Computed values

With HSE06, we obtain for Y2Pt2In (space group P4/mbm) (biaxially strained by -1.5% in the (001) plane) a volume of 22 Å³/atom.

Calculations on RbCo3O6 (space group C2/m) (+2% biaxial strain in the (010) plane) with SevenNet-l3i5 (machine-learned potential) yield a volume of 14 Å³/atom.

With r2SCAN, we obtain for Ba4Ni (space group Fdd2) (+1% biaxial strain in the (001) plane) a volume of 52 Å³/atom.

Calculations on GdSc2ZnN (space group P4/mmm) (at 10 GPa) with PBEsol yield a volume of 17 Å³/atom.

With r2SCAN, we obtain for Ta2Ru4NiPt (space group P4/mmm) a volume of 14 Å³/atom.

With PBEsol, we obtain for W3MoO12 (space group Cm) a volume of 14 Å³/atom.

With PBEsol, we obtain for Sr2Cu3O5 (space group Cmmm) (biaxially strained by +1% in the (010) plane) a volume of 13 Å³/atom.

With HSE06+D3, we obtain for C2H5O3Re (space group P21/c) (at 4.5 GPa) a volume of 9 Å³/atom. Experimentally, C2H5O3Re (P21/c) at ambient pressure has a volume of 11.16 Å³/atom (150 K, diffraction).

With HSE06, we obtain for Sc4PdPt2Ga (space group R-3m) (+1.5% uniaxial strain along [0001]) a volume of 18 Å³/atom.

With HSE06, we obtain for CaPdO3 (space group P63/mmc) a volume of 13 Å³/atom.

Calculations on Sc3RuCoAl3Ga (space group P-6) with PBEsol yield a volume of 16 Å³/atom.

With PBEsol, we obtain for VFeIrNi (space group Pmmm) (biaxially strained by +0.5% in the (001) plane) (remark: doubtful) a volume of 12 Å³/atom.

With rVV10, we obtain for C5FeTe5 (space group C2/c) a volume of 27 Å³/atom.

Calculations on ZnS (space group P3m1) with r2SCAN+D3(BJ)-ATM yield a volume of 19 Å³/atom. Measurements on ZnS (8-layer polytype, P63mc) find a volume of 19.71 Å³/atom (diffraction).

With MACE-MPA-0 (machine-learned potential), we obtain for Sr2BiPO6 (space group Cmc21) a volume of 17 Å³/atom.

Calculations on SnPtS4 (space group Imma) with SCAN yield a volume of 22 Å³/atom.